CuAuTe (copper gold telluride) (Cmcm, #63) by MACE-MPA-0 (machine-learned potential) -> volume 23 Å^3/atom
Cd4SeS2Te (Pm) by PET-OMat-S (machine-learned potential) -> volume 29 Å^3/atom
Na3ClI2 (P-3m1, #164) by DFT (PBE) -> volume 31 Å^3/atom
SrTiO3 (R3m) by r2SCAN meta-GGA -> volume 12 Å^3/atom [observed: SrTiO3 (Pm-3m): volume 11.91 Å³/atom (diffraction)]